compound & symmetry & case & experiment & theory & result \\
\hline
tetragonal ordered Hf0.75Ti0.25N & P4/mmm, No. 123 & - & - & PET-OMAD-S (machine-learned potential) & bulk modulus B 248 GPa \\
zinc-blende titanium carbide & F-43m, No. 216 & - & - & r2SCAN & calculated smallest valence-to-conduction band gap at the same k-point 0.688 eV \\
CaMgO2 & P4/mmm & - & - & PBE+D3 & volume 12.1 A^3/atom \\
platinum & - & under biaxial strain of +2.4% in the (001) plane & unstrained Pt (Fm-3m): volume 15.08 Å³/atom (diffraction) & PBEsol & volume 15.2 A^3/atom \\
Na3As-type sodium antimonide & - & - & volume 29.48 Å³/atom (diffraction) & LDA & volume 27.3 A^3/atom \\
L12 InSc3 & - & - & - & PBEsol & resistivity ρ at 300 K 73.8 μΩ·cm \\
rock-salt LaSe & Fm-3m & - & volume 27.65 Å³/atom (diffraction) & PBEsol & volume 27.3 A^3/atom \\
rhombohedral Sc2ZrB6 & R-3m, No. 166 & - & - & PET-OMAD-S (machine-learned potential) & v_t (polycrystal) 6.459 km/s; Debye temperature derived from elastic moduli 981.6 K \\
ilmenite-type magnesium titanate & - & - & band gap 3.7 eV (geikielite) & PBE & calculated smallest valence-to-conduction band gap at the same k-point 3.578 eV \\
orthorhombic PtIrW2 & Pmm2, No. 25 & - & - & PBEsol & volume 14.9 A^3/atom \\
fluorite-type Sn2Pt & Fm-3m, No. 225 & - & - & r2SCAN & D(E) averaged from about 0.2 eV below to about 0.2 eV above E_F 0.305 states/eV per atom; mean carrier speed at the Fermi energy 9.589 10⁵ m/s \\
cubic ordered Sr0.25Ca0.75S & Pm-3m, No. 221 & - & - & PBEsol & direction-averaged lattice contribution to the thermal conductivity at 300 K 12.54 W/(m·K); isotopically pure lattice thermal conductivity κ_pure at 300 K, averaged over x, y and z 12.88 W/(m·K) \\